hybrid DFT (HSE06) predicts that Ti₆HfAl in P6̄m2 (-0.5% biaxial strain in the (0001) plane) has a volume of 18 Å³/atom.
hybrid DFT (HSE06) gives CdGa₂SiO₆ in R3 a volume of 10 Å³/atom.
DFT (LDA) gives beta-MoGe₂ (-2.4% uniaxial strain along [100]) a volume of 15 Å³/atom. When unstrained MoGe2 (Pnma) is measured, the volume is 15.65 Å³/atom (diffraction).
BKS (force field) gives pyrite-type SiO₂ (at 1.5 GPa) a volume of 7 Å³/atom. Experimentally, SiO2 (P3221) at ambient pressure has a volume of 12.56 Å³/atom (298 K, diffraction).
vdW-DF2 predicts that D022 VNi₃ has a volume of 12 Å³/atom. Measurements on VNi3 (I4/mmm) find a volume of 11.14 Å³/atom (diffraction).
MACE-MPA-0 (machine-learned potential) gives NaICl₂ in C2/c a volume of 34 Å³/atom.
DFT (r2SCAN) gives SrAl in R3̄m a volume of 37 Å³/atom.
DFT (r2SCAN) predicts that Ag₃PO₄ in P3̄m1 (-0.5% uniaxial strain along [11-20]) has a volume of 14 Å³/atom. Measurements on unstrained Ag3PO4 (P-43n) find a volume of 13.68 Å³/atom (diffraction).
HSE12s gives La₄Sc₂O₉ in Cm a volume of 16 Å³/atom.
DFT-PBEsol predicts that Rh₃Al₂In in P4/mmm has a volume of 14 Å³/atom.
DFT-PBEsol predicts that Pd in R3̄m has a volume of 15 Å³/atom. When Pd (Fm-3m) is measured, the volume is 14.75 Å³/atom (diffraction).
DFT (r2SCAN) gives HgInAsSe in Cm a volume of 29 Å³/atom.